Simulation summary

crystal, space group, case, theory, remark, theoretical band gap [eV], expt.
Bi2OS2, P4/nmm, -1.5% equibiaxial strain in (001), r2SCAN+D3(BJ), -, 1.17, "Bi2OS2 (P4/nmm): optical gap = 0.99 eV (from a Tauc plot that assumes a direct transition, at an unstated temperature, by diffuse reflectance, on a powder)"
CZTS, Fmm2, -, r²SCAN, -, 0.37, -
AgCO3, R-3c, -, v2-sregTM, -, 0.00, -
Pb2MgS3, I4/mmm, -, HSE, -, 1.79, -
CTe2, Pnma, -, r2SCAN+D3(BJ), -, 0.88, -
SrYZn2Ga2, P-3m1, -, HSE, -, 0.00, -
ordered Cd0.25Hg0.75Te, I-42m, "under biaxial strain of +2% in the (100) plane, other dimensions fixed", HISS+SOC, -, 0.20, -
LaCu4Sn2, I4/mcm, on the lattice of SrCu4Sn2, r²SCAN, -, 0.00, -
CoMnO2F2, Cmmm, lattice parameters set to CrMnO2F2 values, HSE, doubtful, 0.47, -
ZrS2O6, P-3m1, lattice parameters set to ZrSe2O6 values, DD-RSH-CAM, -, 5.99, -
SnHfSSe3, Pm, lattice parameters set to SnTiSSe3 values, r²SCAN, -, 0.00, -
YSc2Al2N5, R3m, -1% equibiaxial strain in (0001), LDA, doubtful: the gap is so narrow that the bands may be crossed or inverted, 0.05, -
K2Li2HfS4, C2/m, -, r2SCAN+rVV10+SOC, -, 1.85, -
Ni3Co, P63/mmc, -, LDA, -, 0.00, -
Sr6N2BiAs, Fm-3m, lattice parameters set to Sr6N2BiSb values, GGA-PBEsol, -, 0.32, -
W2MoS4Se2, P-6m2, -, HSE, -, 1.54, -
Nb5Te2, I4/mmm, -, HISS, -, 0.00, -
NbVB6, Cm, -, HSE, -, 0.00, -
Hf2TaS2Se4, P3m1, "+1.6% uniaxial strain along [0001], other dimensions held", vdW-DF-C09, -, 0.00, -
Y2Cr2B3, C2/m, -, HSE, -, 0.00, -
WMo2SnSe8, P3m1, lattice parameters set to WMo2VSe8 values, HSE06+D3(BJ), -, 0.00, -
Si3C2Ge, C222, at 9 GPa, GGA-PBEsol, -, 0.00, -
Mn2NiMoO6, R3, under 8 GPa, r²SCAN, doubtful, 0.00, -
Ag2NiGeSe4, Pmn2_1, -, HSE, doubtful: it relaxed to a cell whose proportions differ from the given one's by over 8%, 0.27, -